DFT results

SrCa2Ir in No. 63, (001) surface plane, 18.4 Å slab | PET-MAD-S 1.6 (machine-learned potential) | surface energy γ: 0.53 J m-2
Pb2STe in No. 2, neutral tellurium antisite on the lead site (TePb) (next to 2 S and 4 Te), supercell size: 32 atoms, reference: pure elements | DFT (LDA) (remark: doubtful: it includes the strain energy of another functional's geometry) | energy of formation: 1.20 eV
Pb6S2Te3Se in Cm | vdW-DF-cx (remark: doubtful: it includes the strain energy of another functional's geometry) | excess enthalpy over a mechanical mixture of P-3m1 Pb3STe2 and P-3m1 Pb3SSe2: 5.119 meV/atom
Pt5Cu in P4/mmm, (110) surface, 3.9 Å film | DFT-PBEsol | E_vac − E_F: 5.73 eV
Mg3Hf2TiN6, (100) film, about 13 Å thick (on the ordered crystal's own axes) | HISS | electron affinity χ: 2.27 eV
Co3Pt2Al in P4/mmm, (110) surface, 7.6 Å film | hybrid DFT (HSE06) | net magnetization: 1.07 Bohr magnetons per atom
CaYPd8B2 in No. 162, neutral palladium monovacancy (VPd) (12-fold site), supercell size: 36 atoms, reference: pure elements | PET-OMat-S (machine-learned potential) | energy of formation: 1.50 eV
Nb2MoSe6 in No. 2, neutral niobium antisite on the molybdenum site (NbMo), supercell size: 36 atoms, reference: pure elements | r²SCAN+D3(BJ) | energy of formation: -1.01 eV
BaSrBiF2 in No. 107, (100) surface plane, 6.2 Å slab | SevenNet-0 (machine-learned potential) | surface energy γ: 0.31 J m-2
Cu2ZnGa2S5 in No. 8 | hybrid DFT (HSE06) | absorption edge at α = 10 μm⁻¹: 3.312 eV | optical reflectance for 589 nm light: 21.55 % | n at 589 nm: 2.731 | Im(ñ) at 589 nm: 0.071 | n at 193 nm: 2.866 | Im(ñ) at 193 nm: 1.463
CuS in No. 216 | DFT-PBEsol | average volume per atom: 16.9 Å^3/atom; vs observed: CuS (P63/mmc): volume = 16.97 Å³/atom (diffraction)
TaO2I in No. 63, sheet, 1L nanosheet | HSE12s | electron effective mass m*: 0.32 m_0
Sc2Cu2Bi in No. 127, (101) surface plane, 6.7 Å slab | hybrid DFT (HSE06) (remark: doubtful: it includes the strain energy of another functional's geometry) | surface energy γ: 1.23 J m-2
La2Ir4AsP3 in No. 115, lead replacing arsenic (PbAs), site fraction 1/4 | PET-OMAD-S (machine-learned potential) | energy of substitution: 2.53 eV
Zr3Mn2Zn in No. 123, (110) surface plane, 6.8 Å slab | WC | net magnetization: 0.46 Bohr magnetons per atom
Ti5MoN6 in No. 139 | DFT (LDA) (remark: doubtful: it includes the strain energy of another functional's geometry) | excess enthalpy over a mechanical mixture of Pm-3m MoN and Pm-3m TiN: -13.46 meV/atom
Zr2BiO2 in No. 139 | DFT (r2SCAN) | DOS within ~0.4 eV of E_F: 0.293 states/eV per atom
BaCaSr2Zn2Bi4 in No. 8 | AK13 | electron effective mass m*: 0.17 m_0
Pt2S2SeTe in No. 156, arsenic replacing tellurium (AsTe) (site 2 of 2), site fraction 1/6 | rVV10 | DOS within ~0.4 eV of E_F: 0.254 states/eV per atom
MnNi5, (10-10) film, approximately 7 Å in thickness, {11-20}-oriented in the parent hexagonal frame, platinum in place of the outermost nickel | hybrid DFT (HSE06) | theoretical electronic band gap: 0.00 eV
InGaAl2P2As2 in No. 8 | DFT (r2SCAN) | formation energy: -0.52 eV per atom
Ir2NiO6 in P42/mnm, (001) surface, 13.9 Å film | PBEsol+DMFT | largest persistent d-electron local moment in the paramagnet: 1.811 μB | largest instantaneous d-shell magnetic moment: 1.879 μB
ScHf3Al8 in No. 156, neutral hafnium monovacancy (VHf) (next to 12 Al, 1 Hf and 3 Sc), calculated in a cell of 36 atoms | optB88-vdW | DOS within ~0.4 eV of E_F: 0.409 states/eV per atom
LiNi2Si in No. 225, (110) surface plane, 9.7 Å slab | DFT-PBEsol | DOS within ~0.2 eV of E_F: 0.547 states/eV per atom
Pt4Cu5 in No. 139 | EAM (force field) | average volume per atom: 12.6 Å^3/atom
FrICl2 in No. 166, (11-20) surface plane, 9.5 Å slab | SG4 | electron affinity χ: 3.46 eV
ScPtAgZn, (110) film, film thickness ~9 Å | DFT (r2SCAN) | E_vac − E_F: 4.10 eV
Ca3LaZn8 in P3, neutral Zn vacancy (site 1 of 4), 36-atom cell, from the pure elements | DFT (r2SCAN) | energy of formation: 1.60 eV
Mg4Cd4S4TeSe3 in No. 139 | PET-MAD-S 1.6 (machine-learned potential) | modulus of rigidity (Hill average): 36.16 GPa | E_VRH: 92.37 GPa | highest Gamma-point phonon wavenumber of the calculated cell: 284.8 cm-1 | Poisson's ratio (Voigt–Reuss–Hill average): 0.277 | polycrystalline longitudinal elastic wave velocity v_l: 4.816 km/s | transverse wave speed c_T in a polycrystalline solid: 2.674 km/s
Hf2Cu3Ga in Fmmm, neutral Hf-on-Cu antisite (site 2 of 2), 36-atom cell | DFT (r2SCAN) | DOS within ~0.4 eV of E_F: 0.624 states/eV per atom
InAlSe2 in No. 15, (001) surface plane, 9.8 Å slab | DFT (r2SCAN) | average nearest-neighbor distance: 2.494 Å | separation of the film's two opposite outermost atomic planes: 8.670 Å | shortest interatomic contact: 2.263 Å
Y5Cu4Al in No. 123, (101) surface plane, 10.1 Å slab | DFT (r2SCAN) | E_vac − E_F: 3.48 eV